Within PBEsol, BaMg2P2 [I4/mmm] is found to have a volume of 23.3 Å³ per atom.
L12 Ni$_{3}$Sn [Pm$\bar{3}$m] (+1.6% axial strain in the [001] direction) was studied in r²SCAN+SOC, where its calculated band gap equals 0.00 eV. As measured, unstrained Ni3Sn (P63/mmc) has a band gap of 0 eV (metallic, no gap).
tetragonal Ti$_{4}$Si$_{3}$Pd [P4/mmm] was studied in optB88-vdW, where its density of states within about 0.2 eV of the Fermi level equals 0.747 states/eV per atom.
monoclinic MgAuO$_{2}$ [C2/m] was studied in PBEsol, where its hole mass (harmonic mean over directions) equals 0.552 m_e.
Within BEEF-vdW, CuAu-ordered CuInS$_{2}$ [P$\bar{4}$m2] (+3% biaxial strain parallel to (110), zero out-of-plane strain) is found to have a calculated band gap of 0.00 eV. Experiment gives unstrained CuInS2 (chalcopyrite, I-42d) a band gap of 1.5 eV (298 K).
Within rVV10, monoclinic Te$_{4}$Sb$_{3}$AsCl$_{4}$ [Cm] is found to have a volume of 31.5 Å³ per atom.
Within rev-vdW-DF2, 3R-WS$_{2}$ [R3m] (-0.5% axial strain in the [11$\bar{2}$0] direction) is found to have a lowest optical phonon at the zone centre (negative if imaginary) of 290.9 cm⁻¹, a mean lattice thermal conductivity at 300 K of 120.4 W/(m K), a lattice thermal conductivity across the c axis at 300 K of 179.0 W/(m K), a lattice thermal conductivity along the c axis at 300 K of 3.136 W/(m K) and a mean lattice thermal conductivity at 300 K with a single isotope of each element of 164.0 W/(m K). Experimentally, unstrained WS2 (P63/mmc) has a thermal conductivity of 53 W/(m K) (bilayer), a thermal conductivity of 124 W/(m K) (in the basal plane, 295 K) and a thermal conductivity of 2.9 W/(m K) (along c, 295 K, frequency-domain thermoreflectance).
Al2Se5 [I4/m] (-2% uniaxial strain along [100]) was studied in r2SCAN, where its lowest optical phonon at the zone centre (negative if imaginary) equals 93.24 cm⁻¹, its mean electronic relative permittivity equals 8.418 and its long-wavelength refractive index (mean over directions) equals 2.901.
Within PBEsol, tetragonal BeAu$_{2}$SiTe$_{4}$ [I$\bar{4}$] is found to have a lowest optical phonon at the zone centre (negative if imaginary) of 24.85 cm⁻¹, a mean lattice thermal conductivity at 300 K of 0.830 W/(m K), a lattice thermal conductivity across the c axis at 300 K of 0.873 W/(m K) and a mean lattice thermal conductivity at 300 K with a single isotope of each element of 0.846 W/(m K).
Within r2SCAN, rhombohedral Na$_{2}$LaO$_{6}$I [R$\bar{3}$] ((11$\bar{2}$0) in-plane biaxial strain of +1%) is found to have a volume of 14.0 Å³ per atom.
orthorhombic ZrRh$_{2}$Ga [Immm] was studied in r2SCAN, where its lattice constant a equals 4.224 Å, its lattice constant b equals 4.216 Å, its density equals 9.814 g/cm³, its mean distance to the nearest neighbour equals 2.734 Å and its mean distance from Zr to its 12 nearest neighbours equals 2.819 Å.
tetragonal ZnTiN$_{2}$ [I$\bar{4}$2d] was studied in PET-OMat-S (machine-learned potential), where its formation energy equals -0.90 eV per atom.
Within SevenNet-0+D3(BJ) (machine-learned potential), monoclinic CsRbLiSb [P2$_{1}$/m] (remark: doubtful: it relaxed to a cell whose proportions differ from the given one's by over 8%; without LO-TO splitting) is found to have a highest zone-center phonon of 328 cm⁻¹.
cubic ZrPdCuSn [F$\bar{4}$3m] was studied in r2SCAN, where its volume equals 17.2 Å³ per atom.
orthorhombic BaSr$_{3}$Bi$_{2}$O [Immm] was studied in MACE-MPA-0 (machine-learned potential), where its elastic Debye temperature equals 196.4 K.
tetragonal GaAl$_{4}$N$_{2}$P$_{3}$ [I$\bar{4}$m2] was studied in HSE06 (remark: doubtful), where its hole mass (harmonic mean over directions) equals 0.360 m_e.
rhombohedral ordered Ge$_{0.5}$Si$_{0.5}$C [R3m] (at p = 20 GPa) was studied in LDA, where its volume equals 10.4 Å³ per atom.
Within r2SCAN, rhombohedral YScSb$_{2}$ [R$\bar{3}$m] is found to have a density of states within about 0.2 eV of the Fermi level of 0.133 states/eV per atom, a shear modulus (Hill average) of 40.18 GPa, a Young's modulus (Hill average) of 100.3 GPa, an elastic constant C11 of 117.3 GPa, an elastic constant C12 of 35.27 GPa and an elastic constant C13 of 47.10 GPa.
cubic Ca$_{4}$Fe [Pm$\bar{3}$m] was studied in r2SCAN, where its density equals 1.946 g/cm³, its mean distance to the nearest neighbour equals 3.082 Å, its lattice constant a equals 5.692 Å and its mean distance from the Fe site to its 6 nearest neighbours equals 2.846 Å.
tetragonal Ti$_{4}$IrZn$_{3}$ [P4/mmm] was studied in HSE06, where its elastic constant C33 equals 185.7 GPa, its elastic constant C44 equals 69.38 GPa, its Poisson's ratio (Hill average) equals 0.342, its longitudinal speed of sound in a polycrystal equals 5.285 km/s, its transverse speed of sound in a polycrystal equals 2.591 km/s and its elastic Debye temperature equals 350.4 K.
Within r²SCAN+D3(BJ)-ATM, trigonal Cd$_{3}$Hg$_{3}$S$_{2}$Se$_{4}$ [P3m1] is found to have a formation energy of -0.50 eV per atom.
Within r2SCAN, IrNiSi4 [P4/mmm] is found to have a density of states within about 0.2 eV of the Fermi level of 0.174 states/eV per atom.
rhombohedral Sb$_{2}$S$_{2}$Te [R$\bar{3}$m] was studied in LDA (remark: doubtful: it includes the strain energy of another functional's geometry), where its formation energy equals -0.18 eV per atom.
Within DD-RSH-CAM, rhombohedral TlSbF$_{6}$ [R$\bar{3}$] is found to have a calculated band gap of 7.82 eV.
monoclinic Ca$_{6}$S$_{5}$Se [C2/m] (-1% axial strain in the [100] direction) was studied in r2SCAN, where its longest distance from Ca to its first shell of neighbours equals 2.911 Å and its mean transverse strain equals 0.238 %.
Within r²SCAN+SOC, trigonal Ti$_{3}$C$_{2}$ [P$\bar{3}$m1] is found to have a volume of 12.1 Å³ per atom.
Within PET-OMat-S (machine-learned potential), cubic Ti$_{3}$InB [Pm$\bar{3}$m] is found to have a volume of 16.3 Å³ per atom.
Within r²SCAN+SOC, YCuAu2 [I4/mmm] (on the lattice of YPtAu2) is found to have a density of states within about 0.2 eV of the Fermi level of 0.480 states/eV per atom and a mean Fermi velocity of 4.734 10⁵ m/s.
monoclinic K$_{2}$NaInI$_{4}$ [P2/m] (uniaxial [010] strain of +1.5%, laterally clamped) was studied in r2SCAN, where its energy relative to the unstrained cell equals 0.635 meV/atom and its uniaxial stress, positive in tension equals 0.318 GPa.
Within r2SCAN, rhombohedral SrIrCuZn [R3m] (uniaxial [1$\bar{1}$00] strain of -1.5%, laterally clamped) is found to have a mean distance to the nearest neighbour of 2.587 Å, a shortest distance from Sr to its first shell of neighbours of 2.909 Å and a longest distance from Sr to its first shell of neighbours of 3.735 Å.
Within SevenNet-0 (machine-learned potential), Pb4SiGe3 [P3m1] (-1.5% biaxial strain in the (10-10) plane) is found to have a volume of 33.5 Å³ per atom.
Within PBEsol+D3, γ-InSe [R3m] (remark: without LO-TO splitting) is found to have a highest zone-center phonon of 234 cm⁻¹. Experimentally, it has a highest zone-centre phonon of 225 cm⁻¹ (γ (3R), single crystal, A1 nonpolar mode, Raman scattering).